## TiN3 in No. 123
DFT (r2SCAN) results
highest Γ-point phonon frequency without LO–TO splitting: 2165 cm^-1
lowest optical phonon frequency: 233 cm^-1
root mean square phonon frequency ω_rms: 704 cm^-1

## TaSi2N4 in R3m
DFT (r2SCAN) results
highest Γ-point phonon frequency without LO–TO splitting: 1043 cm^-1
lowest optical phonon frequency: 132 cm^-1
root mean square phonon frequency ω_rms: 560 cm^-1

## LaTh3Te4 in P4/mmm
r2SCAN+rVV10 results
highest Γ-point phonon frequency without LO–TO splitting: 127 cm^-1
lowest optical phonon frequency: 44 cm^-1
frequency ω for in-phase motion of lanthanum and its periodic copies: 89 cm^-1

## silica in No. 137
DFT (r2SCAN) results
highest Γ-point phonon frequency without LO–TO splitting: 1199 cm^-1
experiment: SiO2 (P42/mnm): highest zone-centre phonon 966.2 cm⁻¹ (Raman)